Calculated properties

Q: What does SevenNet-0+D3(BJ) (machine-learned potential) give for neutral chlorine on the cobalt site in a sheet of cobalt chloride CoCl3 (Cl-rich case, periodic cell with 32 atoms) (remark: doubtful)?
A: The E_form is 0.93 eV.

Task: estimate the MACE-MPA-0 (machine-learned potential) result for AuAgIn intermetallic in I4mm, no. 107.
Answer: lowest zone-center optical phonon frequency (negative if imaginary) 79.26 cm-1

Task: estimate the SevenNet-0 (machine-learned potential) result for the yttrium copper germanide Y3Cu4Ge4 in Immm, no. 71.
Answer: V/N 17.8 Å^3/atom

In the lab, CaSb2O6 (P-31m) shows a volume of 13.27 Å³/atom (294 K, diffraction).
Task: estimate the MACE-MPA-0 (machine-learned potential) result for PbSb2O6-type CaSb2O6 in P-31m, no. 162.
Answer: V/N 13.9 Å^3/atom

Q: What does r2SCAN+D3(BJ)+SOC give for Mo4ReS8Se2 in Cm, no. 8 (remark: doubtful: it includes the strain energy of another functional's geometry)?
A: The formation energy per atom is -0.87 eV per atom.

Q: What does HSE06 give for the palladium telluride Pd2Te3 in R-3c, no. 167?
A: The computed E_g is 0.00 eV.

In experiments on AuAl2 (Fm-3m), a = 5.997 Å (cF12) and the density is 7.71 g/cm³ (fcc, X-ray density from lattice constant).
Q: What does r2SCAN give for purple plague (AuAl2) in Fm-3m, no. 225?
A: The unit-cell edge length a is 6.010 Å, the volumetric mass density is 7.676 g/cm3, the average nearest-neighbor distance is 2.603 Å and the smallest interatomic separation is 2.603 Å.

Q: What does PET-OMAD-S (machine-learned potential) give for a neutral vacancy on the hafnium sublattice (site 6 of 7) in Hf7TaC6N2 in Cm, no. 8 (48-atom supercell, elemental reference states)?
A: The E_form is 8.03 eV.

Task: estimate the PET-OMat-S (machine-learned potential) result for AuSnBi intermetallic in P3m1, no. 156 (remark: without LO-TO splitting).
Answer: highest-frequency Γ mode without LO–TO splitting 125 cm-1

Task: estimate the HSE06 result for the calcium lead telluride CaPb2Te3 in P-3m1, no. 164.
Answer: unit-cell edge length a 4.581 Å, c lattice constant 11.26 Å, volumetric mass density 6.791 g/cm3, average nearest-neighbor distance 3.231 Å and smallest interatomic separation 3.208 Å

Q: What does HSE06 give for the (100) surface of Ba6CaMg intermetallic in I4/mmm, no. 139 (15.9 Å thick film)?
A: The work function is 2.46 eV.

Q: What does r2SCAN give for the (010) surface of SnGe4C in Cm (3.8 Å film)?
A: The average nearest-neighbor distance is 2.111 Å, the extent of the slab's atomic coordinates along the surface normal is 3.145 Å and the smallest interatomic separation is 1.866 Å.